Calculated properties

* Sc4Sb2PSe (P4/mmm, #123): HSE06 hybrid DFT elastic constant C33 187.5 GPa, elastic constant C44 40.03 GPa, Poisson's ratio (Hill average) 0.237, longitudinal speed of sound in a polycrystal 5.563 km/s, transverse speed of sound in a polycrystal 3.267 km/s, elastic Debye temperature 382.4 K
* KTlBr2 (R-3m, #166): GGA-PBEsol formation energy -1.37 eV/atom
* AuCu5 (P-62m, #189): HISS calculated band gap 0.00 eV
* Ti2WAl2 (P4/mbm): PET-MAD-S 1.6 (machine-learned potential) bulk modulus 144 GPa
* RbFeCl3 (Pm-3m, #221): SCAN+rVV10 (remark: doubtful: the average over energy may be far from the value at the Fermi level itself, and can even change the other way) density of states within about 0.4 eV of the Fermi level 0.828 states/eV per atom
* Mg4CuPdGe2 (P-6m2, #187), +2% uniaxial strain along [1-100], other dimensions held: WC density of states within about 0.2 eV of the Fermi level 0.349 states/eV per atom
* sulfur dioxide (Aea2, #41), +0.8% uniaxial strain along [100]: PET-OMat-S+D3(BJ) (machine-learned potential) volume 17.9 Å³/atom; vs experiment: unstrained SO2 (Aea2): volume 18.45 Å³/atom (143 K, diffraction)
* Sn2Pb3Si3 (Amm2): HSE06 hybrid DFT (remark: doubtful: the k-mesh, or the interpolation on it, may be too coarse) density of states within about 0.2 eV of the Fermi level 0.085 states/eV per atom
* C7H5F2NO (P21, #4), at 6 GPa: DD-r2SCANH calculated band gap 5.59 eV
* trimanganese silicide (P63/mmc, #194), spins up-up-down: GGA-PBEsol volume 11.0 Å³/atom; vs experiment: Mn3Si (Fm-3m): volume 11.71 Å³/atom (diffraction)
* NbMnAl (P63/mmc, #194), spins alternating (11-20) planes: GGA-PBEsol net magnetic moment 0.00 μB/atom
* MgPbZnSe3 (P63mc), at 6 GPa: HSE06 hybrid DFT lattice constant a 3.999 Å, lattice constant c 22.30 Å, density 5.741 g/cm³, mean distance to the nearest neighbour 2.497 Å, mean distance from the Pb site to its 4 nearest neighbours 2.856 Å
* ScBr2I (C2/m), +1.2% biaxial strain in the (001) plane: DFT-LDA calculated smallest direct gap 2.519 eV
* Lu3NiGa2In3 (P-62m): GGA-PBEsol density of states within about 0.2 eV of the Fermi level 0.276 states/eV per atom
* C24H28N2O4 (C2/c, #15), at 2 GPa: r2SCAN+D3(BJ) volume 8.0 Å³/atom; vs experiment: C24H28N2O4 (C2/c) at ambient pressure: volume 9.47 Å³/atom (173 K, diffraction)
* cotunnite-type stannous chloride, started as Pnma: SevenNet-l3i5 (machine-learned potential) (remark: doubtful: it includes the strain energy of another functional's geometry) formation energy -1.02 eV/atom; vs experiment: formation enthalpy -325.1 kJ/mol (298 K)
* Ti2FeIr2CuGa2 (P-4m2), P-4m2 order with 67% unlike pairs: GGA-PBEsol volume 13.6 Å³/atom
* γ-tellurium dioxide, -1% uniaxial strain along [001]: HSE06+BSE median energy of the optical transitions 6.196 eV
* ScPd2Sb (Fm-3m, #225): r2SCAN meta-GGA formation energy -0.86 eV/atom
* Hf2VGe2 (P4/mbm): PET-OMat-S (machine-learned potential) formation energy -0.59 eV/atom
* BaPbSe3 (I4/mcm): r2SCAN meta-GGA density 5.781 g/cm³, mean distance to the nearest neighbour 2.828 Å, lattice constant a 7.339 Å, lattice constant c 12.40 Å, mean distance from the Pb site to its 6 nearest neighbours 3.000 Å
* r-BN (R3m), +3% shear strain between [1-100] and [11-20]: SCAN (remark: doubtful) hole mass (harmonic mean over directions) 0.924 m_e
* Cd5OTe4 (I-4m2), -2.4% uniaxial strain along [001]: GW (G₀W₀@r2SCAN) calculated band gap 1.34 eV
* SrFe2S6 (P-31m, #162): rev-vdW-DF2 calculated band gap 0.00 eV